Compound  Space group  Method  Average volume per atom [Å^3/atom]  observed
Pb2MnO4  P-421c  r2SCAN+U  15.3  volume 14.98 Å³/atom (diffraction)